Computed values

orthorhombic MgSbS (Pmn21) was studied in AM05 (remark: doubtful: it includes the strain energy of another functional's geometry), where its formation energy from the elements equals -0.52 eV/atom. Within PET-OMAD-S (machine-learned potential), triclinic CaMg2Al2Se6 (P1) is found to have a formation energy from the elements of -1.09 eV/atom. Within HSE06, tetragonal SrCaLa2Cu (P4/mmm) is found to have a formation energy from the elements of 0.09 eV/atom. Within r2SCAN, rhombohedral Sc2NiZn3 (R-3m) is found to have a formation energy from the elements of -0.42 eV/atom. PtAuIn2 (P-3m1) was studied in PET-OMat-S (machine-learned potential), where its formation energy from the elements equals -0.40 eV/atom. Within LDA, Sn7PbO12 (P1) (remark: doubtful: it includes the strain energy of another functional's geometry) is found to have a formation energy from the elements of -1.48 eV/atom. Rh3CuNi4 (P4/mmm) was studied in BLYP (remark: doubtful: it includes the strain energy of another functional's geometry), where its formation energy from the elements equals 0.09 eV/atom. Within r2SCAN, rhombohedral CdAl4N4Te (R3m) is found to have a formation energy from the elements of -1.12 eV/atom. Within SevenNet-l3i5 (machine-learned potential), hexagonal BaPd2Al (P63/mmc) is found to have a formation energy from the elements of -0.71 eV/atom. Within LDA, Nb3Mo3Al2C4 (P3m1) (remark: doubtful: it includes the strain energy of another functional's geometry) is found to have a formation energy from the elements of -0.31 eV/atom. CuIn2 (Fm-3m) was studied in TM, where its formation energy from the elements equals -0.01 eV/atom. Within HSE06, cubic Ti6PtGa (Pm-3) (remark: doubtful: it includes the strain energy of another functional's geometry) is found to have a formation energy from the elements of -0.52 eV/atom. Within HSE06, triclinic ordered BaSrTiSe2.5S1.5 (P1) is found to have a formation energy from the elements of -1.91 eV/atom. Within LDA, trigonal YZr2N3 (P-3m1) is found to have a formation energy from the elements of -2.41 eV/atom. V3GaC2 (P63/mmc) was studied in PBEsol, where its formation energy from the elements equals -0.61 eV/atom. Ta4AlW5 (P4/mmm) was studied in AM05 (remark: doubtful: it includes the strain energy of another functional's geometry), where its formation energy from the elements equals -0.02 eV/atom. Within PBEsol, orthorhombic Cu2SnS3 (Cmc21) is found to have a formation energy from the elements of -0.36 eV/atom. When Cu2SnS3 (Cc) is measured, the formation enthalpy is -264 kJ/mol, or -0.456 eV per atom (from its formation enthalpy from sulphides). CdIn2TeSSe2 (P1) was studied in WC (remark: doubtful: it includes the strain energy of another functional's geometry), where its formation energy from the elements equals -0.48 eV/atom. tetragonal Ti4MoAl (P4/mmm) was studied in PET-MAD-S 1.6 (machine-learned potential), where its formation energy from the elements equals -0.18 eV/atom. tetragonal Ag2CuSn (P4/mmm) was studied in PBEsol, where its formation energy from the elements equals 0.03 eV/atom. Within AM05, hexagonal YNiZn4 (P-6m2) (remark: doubtful: it includes the strain energy of another functional's geometry) is found to have a formation energy from the elements of -0.34 eV/atom. Within SevenNet-0 (machine-learned potential), monoclinic BaN3Cl (P21/m) is found to have a formation energy from the elements of -1.01 eV/atom. Within TM, monoclinic Cs3TlIn2O6 (C2/m) is found to have a formation energy from the elements of -1.43 eV/atom. Within PBEsol, rhombohedral LiScSnPbO6 (R3) is found to have a formation energy from the elements of -1.98 eV/atom. Within PBEsol, Mg2CdHgS3Se (Pm) is found to have a formation energy from the elements of -0.89 eV/atom. tetragonal OsIn3 (P42/mnm) was studied in r2SCAN, where its formation energy from the elements equals -0.07 eV/atom. Within HSE06, W3MoRh2 (Fmm2) is found to have a formation energy from the elements of 0.15 eV/atom. tetragonal Hf4PtAg (P4/mmm) was studied in HSE06, where its formation energy from the elements equals -0.46 eV/atom. monoclinic ordered Pb2AsCl0.5Br0.5 (P2/m) was studied in vdW-DF3-opt1, where its formation energy from the elements equals -0.52 eV/atom. orthorhombic ordered WSi0.25Ge1.75 (Imm2) was studied in HSE06, where its formation energy from the elements equals 0.01 eV/atom. monoclinic ordered RbKSe0.75S0.25 (Pm) was studied in MACE-MPA-0 (machine-learned potential), where its formation energy from the elements equals -1.07 eV/atom. orthorhombic HfZr2Pt3Zn3 (Amm2) was studied in rSCAN (remark: doubtful: it includes the strain energy of another functional's geometry), where its formation energy from the elements equals -0.90 eV/atom.